crystal  symmetry  case  measured  theory  remark  calculated VBM–CBM gap [eV]
Ti$_{2}$SiO$_{6}$  C2, No. 5  -3% uniaxial strain along [001]  -  GW (G₀W₀@PBE)  -  6.30
beta-cristobalite SiO$_{2}$  Fd-3m, No. 227  +2% biaxial strain in the (110) plane  unstrained SiO2 (amorphous, fused silica): band gap = 9.0 eV (298 K)  PBEsol+D3(BJ)  -  5.20
Rh  P6$_{3}$/mmc, No. 194  -  Rh (Fm-3m): band gap = 0 eV (a metal, no gap)  PBEsol  -  0.00
Si$_{5}$GeN$_{8}$  Pm, No. 6  -  -  GLLB-SC  -  6.08
YSc2N3  P21/m  -  -  r2SCAN+SOC  -  0.40
VWP$_{2}$Cl$_{2}$  P-6m2, No. 187  on the lattice of WMoP2Cl2  -  PBEsol  -  0.00
tetragonal TaNaO$_{3}$  -  -  TaNaO3 (orthorhombic, Pnma): band gap = 4.1 eV (direct)  HSE06@PBE  -  4.13
NbBiLi$_{2}$O$_{6}$  R-3, No. 148  -  -  HSE06@PBE  -  3.18
PdSnSb2  R3m  +2.25% shear strain between [11-20] and [1-100]  -  PBEsol  -  0.00
In₂GaAlN₄  P4̄m2, No. 115  -  -  LDA  -  0.83
cubic CdRbF$_{3}$  -  +1.5% shear strain between [001] and [110]  -  PBE  -  3.15
HfNbN2  P4/mmm  -  -  RPBE  -  0.00
HfPbS$_{3}$  Pnma, No. 62  -  -  HSE06@PBE  -  2.39
La2WO6  P212121  -1% uniaxial strain along [010]  -  r²SCAN  -  3.73
CuZrSi$_{2}$  P4/nmm, No. 129  -1% biaxial strain in the (001) plane  -  PBEsol  -  0.00
SnInAg$_{6}$  P4/mmm, No. 123  -4.5% biaxial strain in the (001) plane, other dimensions held  -  LDA  -  0.00
AlGa$_{2}$P$_{3}$  I-4m2, No. 119  -2.4% biaxial strain in the (001) plane, other dimensions held  -  PBEsol  -  1.34
half-Heusler SnPtMn  F-43m, No. 216  at 3 GPa  -  PW91  -  0.00
SnGeSiO$_{6}$  P2, No. 3  -  -  HSE06@PBE  -  4.75
MgHg$_{2}$STe$_{2}$  Imm2, No. 44  +1% uniaxial strain along [100]  -  HSE03  -  0.57
Ca$_{6}$N$_{2}$SbAs  Fm-3m, No. 225  -2.4% biaxial strain in the (110) plane  -  PBE  -  0.42
HfSiO$_{4}$  F-43m, No. 216  -2.4% biaxial strain in the (001) plane, other dimensions held  unstrained HfSiO4 (amorphous): band gap = 6.0 eV  r²SCAN  -  5.40
W$_{2}$CO  P-6m2, No. 187  at 15 GPa  -  LAK  -  0.00
Ge$_{7}$Si$_{5}$  Cm, No. 8  +4.5% shear strain between [001] and [010]  -  optB88-vdW  doubtful: so small a gap may close between the k-points  0.06